Simulation summary

Task: estimate the r2SCAN result for Ti₆CrS₈ in Pm, no. 6 (remark: the magnetic order is undecided).
Answer: max. atomic moment 3.24 μB, net magnetization 0.01 T, magnitude of the spin polarisation of the Fermi-level density of states 19 % and min(E_non-FM) − E_FM 4 meV per magnetic atom

Q: What does r2SCAN give for Be₄Cu₃Mn in Im3̄m, no. 229?
A: The max. atomic moment is 2.92 μB, the net magnetization is 0.00 T, the magnitude of the spin polarisation of the Fermi-level density of states is 0.0 % and the min(E_non-FM) − E_FM is -97 meV per magnetic atom.

Task: estimate the r2SCAN result for ZrMg₂Sm in Fm3̄m, no. 225 (remark: 4f moments left out).
Answer: max. atomic moment 0.79 μB, net magnetization 0.00 T, magnitude of the spin polarisation of the Fermi-level density of states 0.0 % and min(E_non-FM) − E_FM -34 meV per magnetic atom

Q: What does r²SCAN+U give for hexagonal CoO?
A: The max. atomic moment is 2.46 μB, the net magnetization is 0.00 T and the min(E_non-FM) − E_FM is -56 meV per magnetic atom.
Experiment gives CoO (rock salt, Fm-3m) an ordered moment of 3.8 μB (for Co).

Q: What does r²SCAN+rVV10 give for ZrCa₂HO₂ in P4/nmm, no. 129?
A: The max. atomic moment is 0.17 μB, the net magnetization is 0.00 T, the magnitude of the spin polarisation of the Fermi-level density of states is 0.0 % and the min(E_non-FM) − E_FM is -30 meV per magnetic atom.

Q: What does PBE give for KNi4Se2 in Cmmm?
A: The max. atomic moment is 0.47 μB, the net magnetization is 0.00 T, the magnitude of the spin polarisation of the Fermi-level density of states is 0.0 % and the min(E_non-FM) − E_FM is 0.0 meV per magnetic atom.

Task: estimate the r2SCAN result for URh2Si2 in I4/mmm.
Answer: max. atomic moment 2.32 μB, net magnetization 0.00 T, magnitude of the spin polarisation of the Fermi-level density of states 0.0 % and min(E_non-FM) − E_FM -108 meV per magnetic atom
In experiments on it, the ordered moment is 1.96 μB (powder, for U, 4.2 K, neutron diffraction).

Task: estimate the r2SCAN result for Ru₂GdGeC in Cmcm, no. 63.
Answer: max. atomic moment 7.00 μB, net magnetization 0.00 T, magnitude of the spin polarisation of the Fermi-level density of states 0.0 % and min(E_non-FM) − E_FM -3 meV per magnetic atom

Q: What does r2SCAN give for Fe₂ThSiP in P4/mmm, no. 123?
A: The max. atomic moment is 1.41 μB, the net magnetization is 0.00 T, the magnitude of the spin polarisation of the Fermi-level density of states is 0.0 % and the min(E_non-FM) − E_FM is -157 meV per magnetic atom.

Task: estimate the r2SCAN result for FeLaGe₃ in I4mm, no. 107.
Answer: max. atomic moment 1.71 μB, net magnetization 0.14 T, magnitude of the spin polarisation of the Fermi-level density of states 6 % and min(E_non-FM) − E_FM 47 meV per magnetic atom

Q: What does r2SCAN give for Ir₂USi₂ in P4/nmm, no. 129?
A: The max. atomic moment is 2.17 μB, the net magnetization is 0.00 T, the magnitude of the spin polarisation of the Fermi-level density of states is 0.0 % and the min(E_non-FM) − E_FM is -39 meV per magnetic atom.
As measured, Ir2USi2 (P4/nmm) has an ordered moment of 0.1 μB (CaBe2Ge2 type, for U, neutron diffraction).

Task: estimate the r2SCAN result for Ni₄MgSm in F4̄3m, no. 216 (remark: 4f moments left out).
Answer: max. atomic moment 0.21 μB, net magnetization 0.09 T, magnitude of the spin polarisation of the Fermi-level density of states 46 % and min(E_non-FM) − E_FM 5 meV per magnetic atom